Computed values

Calculations on CsCl-type ZrIr with revPBE yield a net magnetization of 0.00 μB per atom.

With GGA-PBE, we obtain for antimony arsenide (R3m, No. 160) an a-axis lattice constant of 4.103 Å and a c lattice constant of 11.043 Å. In experiments on it, a = 4.066, c = 10.889 Å (single crystal, 295 K, single-crystal X-ray diffraction).

Calculations on BaV2O6·H2O (P212121, No. 19) with revPBE+D3 yield an a-axis lattice constant of 7.435 Å, a lattice constant b of 9.031 Å and a c lattice constant of 9.791 Å.

With r2SCAN meta-GGA, we obtain for cubic aluminium arsenide a longitudinal elastic wave velocity of 6.07 km/s, a transverse speed of sound of 3.50 km/s and a Debye temperature θ_D of 404 K. Measurements on it find a longitudinal speed of sound of 5.7 km/s (approximate, derived from GaAs/AlAs superlattice line frequencies with elastic model, along growth axis, Raman folded acoustic phonons) and a Debye temperature of 417 K (cubic, 300 K).

With AM05, we obtain for Pb2V2O5(SeO3)2 (P-1, No. 2) a calculated band gap of 2.45 eV. When Pb2V2O5(SeO3)2 (triclinic) is measured, the band gap is 2.39 eV.

With BEEF-vdW, we obtain for B2 TiOs (Pm-3m) an a-axis lattice constant of 3.097 Å. In the lab, it shows a = 3.07 Å (CsCl type).

Calculations on MnSn2 (I4/mcm) with vdW-DF-cx yield an a-axis lattice constant of 6.529 Å and a c lattice constant of 5.336 Å. As measured, it has a = 6.66, c = 5.44 Å (CuAl2 type, X-ray diffraction).

With revTPSS, we obtain for MgCu2 (Fd-3m) a ΔE_f of -0.10 eV/atom. In the lab, it shows a formation enthalpy of -38.09 kJ/mol (calorimetry).